crystal; symmetry; case; functional; remark; result; experiment
Ba2Li2S4SeZr; C2/m; -; GGA-PBEsol; doubtful; "ε_∞ (isotropic average) 6.306; direction-averaged n(0) 2.511"; -
baddeleyite-type NNbO; -; -; r²SCAN+D3(BJ)-ATM; -; "ε_∞ (isotropic average) 9.400; direction-averaged n(0) 3.066"; -
AlInO4Zn; Imma; -; r²SCAN; -; "ε_∞ (isotropic average) 3.727; direction-averaged n(0) 1.931"; -
As4Ge2K3Rb; Cm; -1% uniaxial strain parallel to [100]; GGA-PBEsol; doubtful; "ε_∞ (isotropic average) 7.205; direction-averaged n(0) 2.684"; -
Cl4Rb3Tl; I4/mmm; -1.5% biaxial strain parallel to (100); GGA-PBEsol; -; "ε_∞ (isotropic average) 2.931; direction-averaged n(0) 1.712"; -
Br4Cl2Cs2Ti; I4/mmm; -; LDA; -; "ε_∞ (isotropic average) 3.708; direction-averaged n(0) 1.926"; -
BiCa4ISe2; I4/mmm; using the Ca4BiTe2I cell parameters; GGA-PBEsol; doubtful; "ε_∞ (isotropic average) 7.161; direction-averaged n(0) 2.676"; -
beta-CCuNS; P6_3mc; +0.5% biaxial strain parallel to (10-10); r²SCAN+D3(BJ)-ATM; -; "ε_∞ (isotropic average) 4.577; direction-averaged n(0) 2.139"; -
Ga2SeTe2; Imm2; -; GGA-PBEsol; doubtful; "ε_∞ (isotropic average) 10.39; direction-averaged n(0) 3.224"; -
In2Te5; I4/m; -4.5% biaxial strain parallel to (001); HLE16; -; "ε_∞ (isotropic average) 11.75; direction-averaged n(0) 3.428"; -
Ag4S5Se3Si2Zn2; P1; -; r²SCAN; -; "ε_∞ (isotropic average) 6.178; direction-averaged n(0) 2.486"; -
O3SiZn; Ibam; -; GGA-PBEsol; -; "ε_∞ (isotropic average) 2.723; direction-averaged n(0) 1.650"; O3SiZn (amorphous): refractive index 1.65 (at 589 nm)
ZnPb5Se6; C2/m; -; GGA-PBEsol; doubtful; "ε_∞ (isotropic average) 20.32; direction-averaged n(0) 4.508"; -
Al4As3BSb2; Cm; -; GGA-PBEsol; doubtful; "ε_∞ (isotropic average) 11.27; direction-averaged n(0) 3.357"; -
AgCaO4P; I-4; -; AM05; -; "ε_∞ (isotropic average) 2.803; direction-averaged n(0) 1.674; extraordinary minus ordinary refractive index -0.015"; -
BaAu2SiSe4; I222; -; GGA-PBEsol; doubtful; "ε_∞ (isotropic average) 8.334; direction-averaged n(0) 2.887"; -
SnS2; Fd-3m; -; LDA; doubtful; "ε_∞ (isotropic average) 7.172; direction-averaged n(0) 2.678"; SnS2 (P-3m1): electronic permittivity 7.6 (in the basal plane), refractive index 2.16 (at 589 nm, least principal value)
Cd5MgS6; Cm; -2.4% biaxial strain parallel to (010); GGA-PBEsol; doubtful; "ε_∞ (isotropic average) 5.879; direction-averaged n(0) 2.425"; -
Bi2O6Sr; P-31m; -; r²SCAN; -; "ε_∞ (isotropic average) 4.052; direction-averaged n(0) 2.013"; -
Cu2Se3Si; Cmc2_1; -; GGA-PBEsol; doubtful; "ε_∞ (isotropic average) 11.91; average lattice thermal conductivity at 300 K 4.666 W m⁻¹ K⁻¹; mean phonon thermal conductivity κ_ph at 300 K, excluding phonon-isotope scattering 4.716 W m⁻¹ K⁻¹; direction-averaged n(0) 3.451"; -
Cd2Se3Zn; Cc; -; r²SCAN; doubtful; "ε_∞ (isotropic average) 6.553; direction-averaged n(0) 2.560"; -
Br3Cl3Cs2Li4; I222; -; GGA-PBEsol; -; "ε_∞ (isotropic average) 2.880; direction-averaged n(0) 1.697"; -
CsRbK2Au2Sb2; Pm; -1% biaxial strain in the (001) plane; GGA-PBEsol; doubtful; "ε_∞ (isotropic average) 7.731; direction-averaged n(0) 2.780"; -
HgMg2SeTe3Zn; Pm; -; r²SCAN; doubtful; "ε_∞ (isotropic average) 6.843; direction-averaged n(0) 2.616"; -
SbTaO4; Pnc2; -; r²SCAN+D3(BJ)-ATM; -; "ε_∞ (isotropic average) 5.635; direction-averaged n(0) 2.374"; SbTaO4 (stibiotantalite, Pna21): refractive index 2.39 (single crystal, at 589 nm, least principal value)
Cl4F4KRb3; Amm2; -; GGA-PBEsol; -; "ε_∞ (isotropic average) 2.666; direction-averaged n(0) 1.633"; -
Be2STe3Zn2; P-4m2; -; GGA-PBEsol; doubtful; "ε_∞ (isotropic average) 7.997; direction-averaged n(0) 2.828"; -
GePd2SiTi2; R3m; +2.4% biaxial strain parallel to (0001); r²SCAN; doubtful; "ε_∞ (isotropic average) 20.26; direction-averaged n(0) 4.501"; -
BaO3Sr2; Cmcm; -; r²SCAN; -; "ε_∞ (isotropic average) 3.850; direction-averaged n(0) 1.962"; -
Cu2Se4ZnZr; I-42m; +1.5% shear, axes [001] and [100]; r²SCAN; doubtful; "ε_∞ (isotropic average) 8.954; direction-averaged n(0) 2.992"; -
Ag2BeS4Si; I-42m; -; GGA-PBEsol; -; "ε_∞ (isotropic average) 6.808; direction-averaged n(0) 2.609; extraordinary minus ordinary refractive index 0.215"; -
BiIn2O6Sb; R3; -; r²SCAN; -; "ε_∞ (isotropic average) 4.684; direction-averaged n(0) 2.164; extraordinary minus ordinary refractive index -0.075"; -